Computed values

formula	space group	case	measured	functional	remark	volume [Å³/atom]
Mg4CuAl	I422	-	-	TM	-	18.9
Cd2SnO4	Pbam	+2.25% uniaxial strain along [001]	unstrained Cd2SnO4 (Pbam): volume = 12.51 Å³/atom (diffraction)	PBEsol	-	12.7
W₂ZnCaO₈	I4̄	-	-	vdW-DF-cx	-	11.8
Al₂Cu₂Te₃Se	C2	-	-	SOGGA	-	25.1
ZrSn₂S₃Se₃	P3m1	at 2 GPa	-	r²SCAN+D3(BJ)	-	23.1
MoCu₂Br₆	R3̄	-1.2% biaxial strain parallel to (0001)	-	r²SCAN+D3(BJ)	-	25.2
TlTa₃	P4/mmm	at 3 GPa	-	HSE06	-	18.6
GaNiP	F4̄3m	-	-	AM05	-	13.7
rock-salt PbTe	Fm-3m	-	volume = 33.60 Å³/atom (diffraction)	rVV10+SOC	-	35.8
Nb2W	I4/mmm	-	-	PET-OMAD-S (machine-learned potential)	-	16.9
VNiInBr₆	P312	-	-	SevenNet-l3i5 (machine-learned potential)	not the ground state; doubtful: it relaxed to a cell whose proportions differ from the given one's by over 8%	29.2
ZrTa₃C₄	P6̄m2	-	-	PBEsol	-	11.3
Ga₂Ru₂LaB	P4/mmm	-	-	PBEsol	-	16.1
Heusler GaFe₂Cr	-	-	volume = 12.35 Å³/atom (diffraction)	PBEsol	-	11.0
Al₆TaTi	C2/m	-	-	PBEsol	-	15.6
HgAg₂SiSe₄	I4̄2m	-	-	PBEsol	-	25.1